LDA run on RuO4 (ruthenium(VIII) oxide) (space group C2/c, No. 15), at a pressure of 6 GPa finished: volume = 11.4 Å³/atom
SevenNet-l3i5 (machine-learned potential) run on CsCuC2 (space group P4/mmm) finished: volume = 28.5 Å³/atom
r2SCAN run on ordered Ga0.5Al0.5Sb (space group R3m, No. 160), (0001) biaxial strain, ε = +1.2% finished: volume = 29.8 Å³/atom
r2SCAN run on ordered BaAs0.25P2.75 (space group P1, No. 1) finished: volume = 25.8 Å³/atom
GAM run on inverse perovskite Ca3SnO, -4.5% uniaxial strain parallel to [111] finished: volume = 22.8 Å³/atom; vs measured: unstrained Ca3SnO (Pm-3m): volume = 22.59 Å³/atom (diffraction)
HSE06 run on KYIn2I6 (space group R3, No. 146) finished: volume = 47.9 Å³/atom
PBEsol run on Ge5Si2C (space group Cmm2, No. 35), at a pressure of 12 GPa finished: volume = 16.9 Å³/atom
GFN1-xTB (tight binding) run on Pb3ZnSe2Te2 (space group R-3m, No. 166) finished: volume = 26.9 Å³/atom
r2SCAN run on SrBiS2Cl (space group C2/m) finished: volume = 29.4 Å³/atom
GAM run on ScRuCoIn (space group F-43m, No. 216) finished: volume = 16.3 Å³/atom
PBEsol run on CsLiCdF6 (space group P312, No. 149) finished: volume = 18.0 Å³/atom
HSE06 run on SrPt3Ga2 (space group P6/mmm) finished: volume = 18.4 Å³/atom
PBEsol run on V3Al (space group Cmmm) finished: volume = 13.5 Å³/atom
PBEsol run on LaRhSi2 (space group R-3m, No. 166) finished: volume = 18.8 Å³/atom
rSCAN run on Hf2Ti2O (space group P4/mmm, No. 123), +2% uniaxial strain parallel to [110] finished: volume = 16.2 Å³/atom
r2SCAN run on LuAlO3 (space group R-3c) finished: volume = 9.9 Å³/atom
r2SCAN run on Ba2AlNi3Ge4 (space group C222) finished: volume = 20.8 Å³/atom
PBEsol run on Na3AgI3Br (space group Pm-3m, No. 221) finished: volume = 29.3 Å³/atom
OFR2 run on TiAgGa2 (space group P4/mmm, No. 123) finished: volume = 15.6 Å³/atom
LDA run on LiAgTa2Se6 (space group R3, No. 146) finished: volume = 21.3 Å³/atom
HISS run on CaCuRuGe2 (space group I-4m2, No. 119) finished: volume = 17.4 Å³/atom
WC run on ordered Mg0.25Cd0.75S0.75Se0.25 (space group P3m1, No. 156), (0001) biaxial strain, ε = +1.2% finished: volume = 25.6 Å³/atom
r2SCAN run on ordered Sn0.375Ge0.625 (space group P-4m2, No. 115), (110) biaxial strain, ε = +1.5% finished: volume = 27.8 Å³/atom
PBEsol run on Co3InC (space group Pm-3m, No. 221) finished: volume = 10.8 Å³/atom